Simulation summary

PET-MAD-S 1.6 (machine-learned potential) gives MgBeSe2 (P63mc, no. 186) a bulk modulus of 54 GPa.

DFT-PBEsol gives Mg2CdZnO4 (P4/mmm, no. 123) a bulk modulus of 159 GPa.

MACE-MPA-0 (machine-learned potential) predicts that ordered AlAs0.5Sb0.5 (P-4m2, no. 115) has a bulk modulus of 60 GPa.

In experiments on CoFe (Pm-3m), the bulk modulus is 188 GPa (300 K). DFT (LDA) gives B2 CoFe (Pm-3m) a bulk modulus of 250 GPa.

GFN1-xTB (tight binding) gives ordered Si0.5Ge0.5 (P-3m1, no. 164) (on the lattice of SiSn) a bulk modulus of 44 GPa.

Experimentally, TiC (Fm-3m) has a bulk modulus of 240 GPa. RPBE predicts that zinc-blende titanium monocarbide (F-43m, no. 216) has a bulk modulus of 162 GPa.

MACE-MPA-0 (machine-learned potential) predicts that Li2CdSiSe4 (I-4, no. 82) has a bulk modulus of 32 GPa.

DFT-PBEsol gives CuAu-I ordered In0.5Ga0.5As a bulk modulus of 61 GPa.

PET-MAD-S 1.6 (machine-learned potential) gives Ti3W2Al11 (P4mm, no. 99) a bulk modulus of 118 GPa.

DFT-PBEsol predicts that Sn2PbSi5 (P-42m) (on the lattice of Sn2GeSi5) has a bulk modulus of 91 GPa.

Experimentally, SrH2 (P63/mmc) has a bulk modulus of 42.4 GPa (extrapolated to zero pressure from above about 7 GPa, at room temperature, by x-ray diffraction under compression, on a powder). MACE-MPA-0 (machine-learned potential) predicts that SrH2 (Pnma) (on the lattice of BaH2) has a bulk modulus of 20 GPa.

DFT-PBEsol gives MgCd2ZnSe4 (Amm2) a bulk modulus of 54 GPa.

MACE-MPA-0 (machine-learned potential) gives SrBaRu2O6 (P4/mmm, no. 123) a bulk modulus of 165 GPa.

PET-OMat-S (machine-learned potential) predicts that In2GaAuSb4 (R3m) has a bulk modulus of 41 GPa.

r2SCAN+SOC predicts that ordered YAl2.5In0.5 (I4/mmm, no. 139) has a bulk modulus of 77 GPa.

Experiment gives Pd (Fm-3m) a bulk modulus of 189 GPa (fcc, 293 K, adiabatic). DFT-PBEsol gives palladium a bulk modulus of 208 GPa.

rVV10 gives Bi5PSe3Te3 (P3m1) a bulk modulus of 39 GPa.

PET-OMAD-S+D3(BJ) (machine-learned potential) gives Hf4ZrS2Se8 (P-3m1, no. 164) a bulk modulus of 45 GPa.

MACE-MPA-0+D3(BJ) (machine-learned potential) predicts that Ga6P4SbAs (Cm, no. 8) has a bulk modulus of 79 GPa.

PET-MAD-S 1.6+D3(BJ) (machine-learned potential) predicts that ordered InSe0.5S0.5 (P-6m2, no. 187) has a bulk modulus of 31 GPa.

PET-OMat-S (machine-learned potential) gives Ag6InSn (P4/mmm) a bulk modulus of 75 GPa.

PET-OMat-S+D3(BJ) (machine-learned potential) gives ordered HgS0.5Se0.5 (Cc, no. 9) a bulk modulus of 50 GPa.

As measured, Ge (diamond structure, Fd-3m) at ambient pressure has a bulk modulus of 77 GPa (single crystal). GFN1-xTB (tight binding) predicts that germanium (at 3 GPa) has a bulk modulus of 84 GPa.

MACE-MPA-0 (machine-learned potential) gives BaHfO2S (P4/mmm, no. 123) a bulk modulus of 98 GPa.